Simulation summary

Q: What does PBE+D3 give for rhombohedral BiCGaS (space group R3m, No. 160)?
A: The calculated band gap is 1.27 eV.

Q: What does HSE06@PBE give for a (11-20)-cut slab of AsGaInP (about 8 Å thick (on the ordered crystal's own axes), with N for the outermost As)?
A: The calculated band gap is 1.68 eV.

Task: estimate the HSE03 result for monoclinic ordered GeS$_{0.5}$Te$_{0.5}$(010) surface (space group Cm, No. 8) (9.9 Å film) (remark: doubtful: the cells may differ in a second way, such as a distortion that only some of them made, so their differences needn't come from the stated change).
Answer: calculated band gap 0.85 eV

When bulk PbTe (Fm-3m) is measured, the band gap is 0.29 eV (bulk).
Task: estimate the HSEsol result for rock-salt lead telluride(001) surface (12.9 Å film) (remark: doubtful: the k-points may have missed a band edge, or a crossing of bands).
Answer: calculated band gap 1.58 eV

Task: estimate the PBE+D3(BJ) result for a sheet of TaTiS2Se2 (space group C2/m) (2 layers).
Answer: calculated band gap 0.00 eV

Task: estimate the DFT (LDA) result for triclinic AlInN$_{8}$Sc$_{4}$Y$_{2}$ (space group P-1, No. 2).
Answer: calculated band gap 0.54 eV

Q: What does HSE06@PBE give for the (100) surface of LaSH (space group P4/nmm) (8.1 Å film)?
A: The calculated band gap is 2.24 eV.

Q: What does HSE06@PBE give for a 2D slab of orthorhombic I$_{2}$SSb$_{2}$Se (space group Pmc2$_{1}$, No. 26) (1 layer)?
A: The calculated band gap is 2.37 eV.

Q: What does DFT-PBEsol give for Hf3ZrSi4Se4 (space group I4mm)?
A: The calculated band gap is 0.00 eV.

Task: estimate the DFT (LDA) result for a (100)-cut slab of AgCdLi$_{2}$ (about 11 Å thick ({110} on the underlying cubic axes), with Au for the outermost Ag).
Answer: calculated band gap 0.00 eV

Task: estimate the DFT-PBEsol result for rhombohedral ordered Zr$_{0.5}$Ti$_{0.5}$C(11-20) surface (space group R-3m, No. 166) (6.4 Å film).
Answer: calculated band gap 0.00 eV

Task: estimate the DFT-PBEsol result for trigonal SSeSn$_{3}$Te(11-20) surface (space group P3m1, No. 156) (8.5 Å film).
Answer: calculated band gap 0.67 eV

Task: estimate the HSE06@PBE result for tetragonal ordered Sn$_{0.5}$Si$_{0.5}$C (space group P-4m2, No. 115).
Answer: calculated band gap 1.91 eV

Task: estimate the PW91 result for the (100) surface of AgCu2Sn (space group Pmmn) (4.4 Å film).
Answer: calculated band gap 0.00 eV

Experimentally, bulk C (diamond, Fd-3m) has a band gap of 5.5 eV.
Q: What does SCC-DFTB+LJ (tight binding) give for the (110) facet of diamond (carbon) (13.8 Å film, hydrogen-capped)?
A: The calculated band gap is 7.05 eV.

Q: What does DFT (LDA) give for hexagonal AgAsSr(11-20) surface (space group P6$_{3}$/mmc, No. 194) (6.7 Å film)?
A: The calculated band gap is 0.00 eV.

Task: estimate the HSE06@PBE result for the (010) surface of Cd2ZnTe3 (space group Imm2) (20.2 Å film).
Answer: calculated band gap 1.90 eV

As measured, TlSe (I4/mcm) has a band gap of 0.74 eV (298 K).
Q: What does DFT-HSE06 give for tetragonal thallium monoselenide?
A: The calculated band gap is 0.74 eV.

Experiment gives bulk AsNbSi (P4/nmm) a band gap of 0 eV (a metal, no gap).
Q: What does DFT-r2SCAN give for tetragonal AsNbSi(100) surface (space group P4/nmm, No. 129) (13.9 Å film)?
A: The calculated band gap is 0.00 eV.

Q: What does rVV10 give for monoclinic HfSe$_{2}$TaTe$_{2}$ (space group Pm, No. 6)?
A: The calculated band gap is 0.00 eV.

Task: estimate the DFT (LDA) result for W2TeSSe2 (space group Pm).
Answer: calculated band gap 0.72 eV

Task: estimate the DFT-HSE06 result for trigonal ordered HgSe$_{0.5}$Te$_{0.5}$(11-20) surface (space group P3m1, No. 156) (4.6 Å film).
Answer: calculated band gap 2.16 eV

In experiments on In2O3 (R-3c), the optical gap is 3.7 eV (corundum (α)).
Q: What does PBE0@PBE give for corundum-type indium oxide (space group R-3c, No. 167)?
A: The calculated band gap is 3.11 eV.

Experiment gives LiGaS2 (Pna21) an optical gap of 4.02 eV (at 80 K, from a Tauc plot of absorption, on a single crystal).
Task: estimate the HSE06@PBE result for the (100) facet of orthorhombic LiGaS$_{2}$ (lithium thiogallate) (space group Pmn2$_{1}$, No. 31) (17.1 Å film).
Answer: calculated band gap 3.18 eV

Q: What does DFT-r2SCAN give for rhombohedral NiSe$_{2}$Zn(11-20) surface (space group R-3m, No. 166) (3.6 Å film)?
A: The calculated band gap is 0.00 eV.

When bulk HfS2 (P-3m1) is measured, the band gap is 1.96 eV (indirect).
Task: estimate the PBE+D3(BJ) result for a 2D slab of CdI2-type hafnium disulfide (3 layers).
Answer: calculated band gap 1.09 eV

Task: estimate the DFT-HSE06 result for a sheet of HfSnTe2Se2.
Answer: calculated band gap 0.00 eV

When Ba2YNbO6 (Fm-3m) is measured, the band gap is 3.8 eV (powder, diffuse reflectance).
Task: estimate the HSE06@PBE result for Ba2YNbO6 (space group Fm-3m).
Answer: calculated band gap 4.88 eV

Q: What does PBE0@PBE give for monoclinic LuNbO$_{4}$ (lutetium niobate) (space group P2/c, No. 13)?
A: The calculated band gap is 6.14 eV.

As measured, bulk LiZnP (F-43m) has a band gap of 2.04 eV (direct).
Q: What does r2SCAN+D3(BJ) give for the (110) surface of LiZnP (space group F-43m) (6.1 Å film)?
A: The calculated band gap is 0.97 eV.

Measurements on bulk Pt0.5Ni0.5 (alloy, disordered fcc, Fm-3m) find a band gap of 0 eV (a metal, no gap).
Q: What does DFT-PBE give for L10 NiPt(110) surface (15.4 Å film)?
A: The calculated band gap is 0.00 eV.

In the lab, ZrN (Fm-3m) shows a band gap of 0 eV (a metal, no gap).
Task: estimate the DFT-PBE result for B1 zirconium nitride.
Answer: calculated band gap 0.00 eV